Computed values

compound  space group  system  theory  result  experimental value
TaCoIr  Pmmm  m/n superlattice, m = 1, n = 1  PET-OMat-S (machine-learned potential)  Hill-averaged shear modulus GH 118.7 GPa; Young's modulus E in the Hill approximation 308.2 GPa; Voigt-Reuss-Hill Poisson ratio ν_VRH 0.298; polycrystalline longitudinal elastic wave velocity vl 4.961 km s⁻¹; polycrystalline transverse sound velocity 2.661 km s⁻¹; elastic Debye temperature θD 364.8 K  -
low cristobalite (silicon dioxide)  -  -  r2SCAN meta-GGA  atomic volume 14.4 Å3/atom  volume = 14.27 Å³/atom (diffraction)
Ca2Cu2BiSb  P-4m2  1 + 1 superlattice  r2SCAN meta-GGA  formation enthalpy -0.64 eV per atom  -
cadmoselite (cadmium selenide)  -  -  PBEsol+D3(BJ)  atomic volume 27.1 Å3/atom  volume = 28.05 Å³/atom (diffraction)